First-principles data

Q: What does r²SCAN give for tetragonal ZnRu5Nb4 (P4/mmm, No. 123)?
A: The magnetization is 0.067 T and the Fermi-level spin polarization is 42 %.

Q: What does r2SCAN+rVV10 give for monoclinic C13H13CuN3O3 (P21, No. 4)?
A: The magnetization is 0.036 T.

Q: What does r2SCAN+U give for triclinic FeCr2V3P6O24 (P1, No. 1)?
A: The magnetization is 0.083 T.

Q: What does r²SCAN give for orthorhombic IrCoCrW (Pmmm, No. 47)?
A: The magnetization is 0.21 T and the Fermi-level spin polarization is -9 %.

Q: What does r²SCAN give for hexagonal V2Ba3O3S4 (P63, No. 173)?
A: The magnetization is 0.087 T.

Q: What does r2SCAN+rVV10 give for Pu3I7Cl (P3m1)?
A: The magnetization is 0.40 T and the Fermi-level spin polarization is 100 %.

Task: estimate the r²SCAN result for monoclinic Am2O6S (C2/c, No. 15).
Answer: magnetization 1.21 T and Fermi-level spin polarization 100 %

Task: estimate the r²SCAN result for cubic PaZnBa2O6 (Fm-3m, No. 225).
Answer: magnetization 0.076 T and Fermi-level spin polarization -46 %

Q: What does r2SCAN+U give for monoclinic V4Mn3NaO12 (C2/m, No. 12)?
A: The magnetization is 1.05 T and the Fermi-level spin polarization is 100 %.

Q: What does r²SCAN give for monoclinic Co3Fe4 (C2/m, No. 12)?
A: The magnetization is 2.45 T and the Fermi-level spin polarization is -32 %.

Q: What does r²SCAN give for BaAcMnS4 (Cmcm)?
A: The magnetization is 0.27 T and the Fermi-level spin polarization is 100 %.

Task: estimate the r2SCAN+U result for rhombohedral V4Mn3GdO12 (R-3, No. 148).
Answer: magnetization 1.52 T

Q: What does r2SCAN+U give for monoclinic NiSr3TlO6 (C2/c, No. 15)?
A: The magnetization is 0.076 T.

Q: What does r²SCAN give for triclinic Pa9CeO20 (P-1, No. 2)?
A: The magnetization is 0.20 T and the Fermi-level spin polarization is 88 %.

Q: What does r²SCAN give for monoclinic PtEuSr2O6 (P21/c, No. 14)?
A: The magnetization is 0.41 T and the Fermi-level spin polarization is 100 %.

Q: What does r²SCAN give for cubic AgSr3Ba (Pm-3m, No. 221)?
A: The magnetization is 0.001 T and the Fermi-level spin polarization is -10 %.

Q: What does r2SCAN+rVV10 give for hexagonal MnCs6Te4 (P63mc, No. 186)?
A: The magnetization is 0.11 T.

Q: What does r2SCAN+U give for monoclinic FeSe2O6 (P21/c, No. 14)?
A: The magnetization is 0.35 T.

Task: estimate the r2SCAN+U result for cubic Fe4CoZnO8 (F-43m, No. 216).
Answer: magnetization 1.31 T
When Co0.5Zn0.5Fe2O4 (alloy, Fd-3m) is measured, the saturation moment per atom is 0.8286 μB (nanostructure, 4 K, VSM to 10 T).

Q: What does r2SCAN+rVV10 give for monoclinic Ce4C2I2Br3 (C2/m, No. 12)?
A: The magnetization is 0.008 T and the Fermi-level spin polarization is 17 %.

Q: What does r²SCAN give for SrNi2GeN (Cmcm)?
A: The magnetization is 0.16 T and the Fermi-level spin polarization is -3 %.

Task: estimate the r²SCAN result for tetragonal Cu2VZrGe4 (P4mm, No. 99).
Answer: magnetization 0.008 T and Fermi-level spin polarization -9 %

Task: estimate the r2SCAN+U result for Rb3La2CeO6 (C2/m).
Answer: magnetization 0.050 T

Q: What does r²SCAN give for tetragonal Al5ZrSc2 (I4/mmm, No. 139)?
A: The magnetization is 0.050 T and the Fermi-level spin polarization is 24 %.

Task: estimate the r2SCAN+rVV10 result for triclinic C18H10Cl8CuF4N2S2 (P-1, No. 2).
Answer: magnetization 0.019 T

Task: estimate the r²SCAN result for tetragonal Pt2PdNi (P4/mmm, No. 123).
Answer: magnetization 0.35 T and Fermi-level spin polarization -39 %

Q: What does r²SCAN give for Mn6NiPt (P4/mmm)?
A: The magnetization is 0.84 T and the Fermi-level spin polarization is -15 %.

Task: estimate the r2SCAN+U+rVV10 result for monoclinic Fe2Na3Cl8 (C2/m, No. 12).
Answer: magnetization 0.33 T and Fermi-level spin polarization -100 %

Task: estimate the r2SCAN+U result for rhombohedral V4Cu3CaO12 (R-3, No. 148).
Answer: magnetization 0.060 T and Fermi-level spin polarization 100 %

Q: What does r2SCAN+U give for orthorhombic Fe2O2F5 (Imma, No. 74)?
A: The magnetization is 0.10 T.

Q: What does r²SCAN give for Sr2Co5B4 (Fmmm)?
A: The magnetization is 0.035 T and the Fermi-level spin polarization is -25 %.

Q: What does r²SCAN give for monoclinic RuCdPb2O6 (P21/c, No. 14)?
A: The magnetization is 0.17 T and the Fermi-level spin polarization is 100 %.